rhombohedral GeSe
functional: optB86b-vdW
volume: 23.0 Å³ per atom
experiment: GeSe (Pnma): volume = 22.57 Å³/atom (diffraction)

hexagonal Fe4 La1 Si2 [#194]
functional: r2SCAN meta-GGA
volume: 15.7 Å³ per atom

tetragonal F1 Mn1 O1 [#113]
functional: r²SCAN+U
volume: 10.9 Å³ per atom

monoclinic Ba3 Bi4 Rh1 Sc1 [#8]
functional: r2SCAN meta-GGA
volume: 35.2 Å³ per atom

monoclinic Cu1 F5 Mg3 Sb1 [#4]
functional: r²SCAN+rVV10
volume: 13.3 Å³ per atom

rhombohedral Co4 Ga1 [#166]
functional: r2SCAN meta-GGA
volume: 11.4 Å³ per atom

rhombohedral Se5 W1 [#160]
functional: r²SCAN+rVV10
volume: 22.4 Å³ per atom

monoclinic Sb2 Si2 Te1 [#13]
functional: r²SCAN+rVV10
volume: 29.0 Å³ per atom

triclinic B1 Ga1 O5 Si1 [#1]
functional: r2SCAN meta-GGA
volume: 10.6 Å³ per atom

monoclinic Ru1 Sb1 Te4 [#6]
functional: r²SCAN+rVV10
volume: 27.8 Å³ per atom

monoclinic Ag1 O5 P1 Ru1 [#15]
functional: HSE06+D3
volume: 11.4 Å³ per atom

MgMn2F6 [P42/mnm]
functional: r²SCAN+U
volume: 12.4 Å³ per atom

tetragonal Co4 Ga8 Ir1 [#123]
functional: r2SCAN meta-GGA
volume: 14.2 Å³ per atom

monoclinic Ge2 N1 [#14]
functional: r2SCAN meta-GGA
volume: 17.1 Å³ per atom

orthorhombic Al2 Be1 N4 Sn1 [#31]
functional: r²SCAN+rVV10
volume: 10.6 Å³ per atom

Cu2VS2 [C2/m]
functional: r²SCAN+rVV10
volume: 14.6 Å³ per atom